Computed values

1. tetragonal ScIr2BeB [I4mm, tetragonal]: r2SCAN computed energy band gap 0.00 eV
2. monoclinic Li8GeO6 [Cm, monoclinic]: a calculation of effective masses (r²SCAN on HSE06's structure, without spin-orbit coupling) hole effective mass in the lightest direction 3.68 mₑ, maximum eigenvalue of the hole effective-mass tensor 11.94 mₑ, VB1–VB2 splitting at the VBM 0.15 eV, smallest vertical gap to the next band up among states near the conduction band edge 2.96 eV, smallest separation ΔE_min to the next band for near-edge hole states 0.00 eV
3. hexagonal Ni2HfSb [P6_3/mmc, hexagonal]: r2SCAN volume 15.6 Å3/atom
4. TeBr2Cl2 [I-42m]: r²SCAN+rVV10 computed energy band gap 2.94 eV
5. InSeBr [Pmn21]: r²SCAN+rVV10 theoretical density 4.84 g/cc, decomposition energy ΔEd (compound minus competing phases) 56 meV/atom, cohesive energy of the solid 3.07 eV/atom; vs experimental value: InSeBr (CdCl2 type, R-3m): density = 5.11 g/cm³ (experimental density, not X-ray)
6. triclinic AgHCO3 [P-1, triclinic]: r²SCAN+D4 formation energy from the elements -1.06 eV/atom
7. orthorhombic Li2BiInS4 [Imma, orthorhombic]: r2SCAN static dielectric constant ε0 56.0
8. cubic Ca3PN [Pm-3m, cubic]: r²SCAN+rVV10 theoretical density 2.67 g/cc, decomposition energy ΔEd (compound minus competing phases) 27 meV/atom, cohesive energy of the solid 4.25 eV/atom
9. rhombohedral RbYO2 [R-3m, rhombohedral], gap: G0W0: the Bethe-Salpeter equation (on r²SCAN's bands) BSE binding energy of the lowest singlet exciton 0.617 eV, E(first bright exciton) − E(S1) 0.000 meV, energy of the first non-dark singlet exciton relative to the lowest singlet 0.000 meV, total oscillator strength per unit volume of the lowest-energy bright exciton 1.09 per nm³, oscillator strength of the first bright exciton along its strongest polarization direction 1.6 per nm³, exciton singlet–triplet splitting 95.5 meV
10. CaTaO2N [Pmc21]: r2SCAN volume 12.3 Å3/atom
11. rhombohedral BaCa3Zr4O12 [R-3, rhombohedral]: r2SCAN theoretical density 5.02 g/cc, cohesive energy of the solid 6.83 eV/atom
12. tetragonal Li2CaSnS4 [I-42m, tetragonal]: r2SCAN volume 21.5 Å3/atom
13. β1-divanadium hydride: r2SCAN theoretical density 6.00 g/cc, decomposition energy ΔEd (compound minus competing phases) 9 meV/atom, cohesive energy of the solid 4.07 eV/atom, D(EF) 0.71 per eV per atom
14. monoclinic AgSbP2Se6 [P2_1, monoclinic]: r²SCAN+rVV10 volume 24.6 Å3/atom
15. orthorhombic LaBiS3 [Pnma, orthorhombic], temperature: 300: Boltzmann equation in PET-MAD, on a structure that the potential relaxed and DFT didn't MLIP-BTE fraction of phonon thermal conductivity arising from intermode tunneling at 300 K 22 %, τ_4ph⁻¹/τ_tot⁻¹ for heat-carrying phonons at T = 300 K (machine-learned potential, Boltzmann equation) 11 %, phonon mean free path at 50% cumulative lattice thermal conductivity at 300 K (BTE, machine-learning potential) 6.7 nm
16. orthorhombic Rb2KCoF6 [Immm, orthorhombic]: r²SCAN+U volume 17.2 Å3/atom
17. cubic TiCu4Ag [F-43m, cubic]: PBEsol logarithmic average phonon frequency ω_log 17.2 meV, defect-free London length λL 71 nm, clean-limit coherence length 54 nm, superconducting gap variation over the Fermi surface 46 %, λ × mean-squared phonon energy 232 meV²
18. cubic ThIr2 [Fd-3m, cubic]: r2SCAN formation energy from the elements -0.86 eV/atom; vs experimental value: formation enthalpy = -234 kJ/mol (high-temperature direct synthesis calorimetry)
19. rhombohedral Pd3S8 [R-3, rhombohedral]: r2SCAN planar-surface αs 48 %, light transmittance τv of a layer of thickness 200 nm under daylight illumination 0.0 %, reflectance at 633 nm 51 %, −ε1/ε2 at 633 nm 0.66, polarization-dependent reflectance difference (633 nm) 7 points
20. tetragonal RbCdVSe4 [I-4, tetragonal]: r2SCAN electronic contribution to the dielectric constant 5.99
21. Ba3Bi5Sb4 [P4/mmm]: r²SCAN+rVV10, for the best-conducting or the mean polarisation lowest plasmon energy for the electric field along the most conductive direction or averaged over directions 12.48 eV
22. hexagonal Tl3NbMo2S6 [P-62m, hexagonal]: r²SCAN, from the optical spectrum intraband plasma frequency 4.58 eV
23. tetragonal TlFeS2 [P4_2/mmc, tetragonal]: r²SCAN+rVV10 maximum eigenvalue of the hole effective-mass tensor 14.16 mₑ, VB1–VB2 splitting at the VBM 0.01 eV, smallest vertical gap to the next band up among states near the conduction band edge 0.00 eV, smallest separation ΔE_min to the next band for near-edge hole states 0.00 eV
24. hexagonal TiCuSn [P6_3mc, hexagonal]: r2SCAN theoretical density 7.59 g/cc, decomposition energy ΔEd (compound minus competing phases) 9 meV/atom, cohesive energy of the solid 4.18 eV/atom, D(EF) 0.45 per eV per atom